Formula	Space group	Theory	Volume [Å³ per atom]	lab value
β-GaInO3	-	r²SCAN	12.3	GaInO3 (P63/mmc): volume = 11.42 Å³/atom (diffraction)
AlFeCoO4	Imma	r2SCAN+U	10.1	-